{"formula": "Ni7Pt5Fe4", "sg": "P-4m2, No. 115", "xc": "AM05", "D(E) averaged from about 0.4 eV below to about 0.4 eV above EF [states/eV per atom]": 0.939, "spin polarisation of the electronic states near the Fermi level [%]": -52.03, "largest atomic spin magnetic moment [μB]": 3.007}
{"formula": "spinel In2ZnS4", "case": "neutral sulfur vacancy, 28-atom cell, from the pure elements", "xc": "PBE+D3(BJ)", "remark": "doubtful: it includes the strain energy of another functional's geometry", "defect formation energy [eV]": 2.81}
{"formula": "BiSb3SeTe5", "case": "neutral tellurium vacancy (site 2 of 5) in a sheet, 20-atom cell", "xc": "DFT (PBE)", "remark": "doubtful", "valence band maximum below the vacuum level [eV]": 4.65}
{"formula": "GeSi2O6", "sg": "C2", "case": "Al substituting for Si, 1 in 8", "xc": "DFT (PBEsol)", "calculated largest eigenvalue gap in the neighborhood of the Fermi level [eV]": 4.267, "calculated energy gap between occupied and unoccupied states [eV]": 0.018}
{"formula": "Ga10P8SbAs", "sg": "Pm, No. 6", "xc": "DFT (PBE)", "remark": "doubtful: the gap is so narrow that the bands may be inverted", "CBM effective mass [m0]": 0.07}
{"formula": "Al2RhLi", "sg": "Fm-3m, No. 225", "case": "(110) surface, 12.7 Å film", "xc": "DFT (r2SCAN)", "remark": "doubtful: it includes the strain energy of another functional's geometry", "surface energy [J m⁻²]": 1.44}
{"formula": "In3Sc4N7", "sg": "C2/m, No. 12", "case": "cadmium incorporated on the indium sublattice (site 1 of 2), 1 in 6", "xc": "DFT (PBE)", "substitution energy [eV]": 1.56}
{"formula": "SnGeSeTe", "sg": "R3m, No. 160", "case": "(010) surface, 6.3 Å film", "xc": "DFT (PBEsol)", "EA [eV]": 4.23}
{"formula": "Zn2CaSi2", "sg": "Imm2, No. 44", "xc": "DFT (LDA)", "calculated band-gap energy [eV]": 0.00}
{"formula": "W2TiCN2", "sg": "P-6m2, No. 187", "case": "(11-20) surface, 8.6 Å film", "xc": "DFT (PBEsol)", "D(E) averaged from about 0.2 eV below to about 0.2 eV above EF [states/eV per atom]": 0.522}
{"formula": "Al2CrMnO4Cl4", "sg": "Fmm2, No. 42", "case": "two-dimensional crystal, 2 layers", "xc": "hybrid DFT (HSE06)", "net magnetic moment μ [μB/atom]": 0.58}
{"formula": "cubic diamond (C)", "case": "(110) surface, 3.8 Å film, hydrogen-capped", "xc": "DFT (LDA)", "valence band maximum below the vacuum level [eV]": 4.20}
{"formula": "Hf3CN2", "sg": "Immm, No. 71", "case": "(001) surface, 19.3 Å film", "xc": "DFT (r2SCAN)", "surface energy [J m⁻²]": 2.71}
{"formula": "fluorite-type CoSi2", "xc": "DFT (r2SCAN)", "D(E) averaged from about 0.2 eV below to about 0.2 eV above EF [states/eV per atom]": 0.319, "mean Fermi speed [10⁵ m/s]": 7.953}
{"formula": "WMoS4", "sg": "Pmmn", "case": "sheet, 1 layer", "observed": "bulk WMoS4 (alloy, P63/mmc): smallest direct gap 1.92 eV (80 K, reflectance)", "xc": "DFT (LDA)", "calculated Eg (direct) [eV]": 1.777}
{"formula": "TaNbC2", "sg": "P-6m2", "case": "W substituting for Nb, 1 in 9", "xc": "optB88-vdW", "remark": "doubtful: it includes the strain energy of another functional's geometry", "substitution energy [eV]": 0.20}
{"formula": "2H-WSSe", "sg": "P63mc", "xc": "LDA (VWN)", "CBM effective mass [m0]": 0.46}
{"formula": "Al4Ga3P2As5", "sg": "Cm, No. 8", "xc": "GFN1-xTB (tight binding)", "compression modulus [GPa]": 64}
{"formula": "Cu2Sb-type MnAlGe", "sg": "P4/nmm", "case": "(001) surface, 17.5 Å film", "xc": "DFT (PBEsol)", "average distance from each atom to its closest neighbor [Å]": 2.543, "slab thickness between the outermost nuclei [Å]": 15.34, "shortest nearest-neighbor distance [Å]": 2.511}
{"formula": "Ta2HfC3", "sg": "I4/mmm, No. 139", "case": "(001) surface, 20.2 Å film", "xc": "DFT (PBE)", "remark": "doubtful: it includes the strain energy of another functional's geometry", "surface energy [J m⁻²]": 1.69}
{"formula": "Ta2Mo2S5Te3", "sg": "Cm", "xc": "vdW-DF-C09", "remark": "doubtful", "D(E) averaged from about 0.4 eV below to about 0.4 eV above EF [states/eV per atom]": 0.456}
{"formula": "HfZrSi2O8", "sg": "I-4m2", "case": "neutral Si vacancy (site 2 of 2), 36-atom cell", "xc": "DFT (PBE)", "net spin magnetic moment per cell [μB]": 4, "largest atomic spin magnetic moment [μB]": 0.693}
{"formula": "Pd5Cu2", "sg": "C2/m", "case": "(100) surface, 5.5 Å film", "xc": "DFT (LDA)", "work function Φ [eV]": 5.19}
{"formula": "In6P3As2Sb", "sg": "P3m1", "case": "Sn substituting for As (site 2 of 2), 1 in 6", "xc": "PET-OMat-S+D3(BJ) (machine-learned potential)", "substitution energy [eV]": 1.21}
{"formula": "WTiO4", "sg": "P21/c", "case": "(001) surface, 9.9 Å film", "xc": "DFT (r2SCAN)", "EA [eV]": 4.66}
{"formula": "SnPb4SeTe4", "sg": "R3m, No. 160", "case": "(11-20) surface, 9.1 Å film", "xc": "PET-OMAD-S (machine-learned potential)", "surface energy [J m⁻²]": 0.29}
{"formula": "PdPt7GeSi7", "sg": "Pm, No. 6", "case": "neutral platinum vacancy (site 5 of 7), 32-atom cell, from the pure elements", "xc": "DFT (PBE)", "remark": "doubtful: it includes the strain energy of another functional's geometry", "defect formation energy [eV]": 1.35}
{"formula": "TiCoNi2Al2", "sg": "Amm2", "xc": "DFT (LDA)", "D(E) averaged from about 0.2 eV below to about 0.2 eV above EF [states/eV per atom]": 0.634}
{"formula": "Ca2BaPAs", "sg": "P4mm, No. 99", "case": "tellurium incorporated on the phosphorus sublattice, 1 in 6", "xc": "DFT (PBE)", "remark": "doubtful", "substitution energy [eV]": 0.29}
{"formula": "Ge2TeSe", "sg": "R3m, No. 160", "xc": "DFT (PBEsol)", "unit-cell edge length a [Å]": 4.041, "c [Å]": 40.62}
{"formula": "Mo2WNbO8", "sg": "P1, No. 1", "xc": "DFT (LDA)", "D(E) averaged from about 0.4 eV below to about 0.4 eV above EF [states/eV per atom]": 0.120, "alloy formation enthalpy from the Cm parent compounds WMoO4 and NbMoO4 [meV atom⁻¹]": -17.52}
{"formula": "Zr2Hf5N7", "sg": "R-3m, No. 166", "xc": "DFT (r2SCAN)", "D(E) averaged from about 0.4 eV below to about 0.4 eV above EF [states/eV per atom]": 0.293}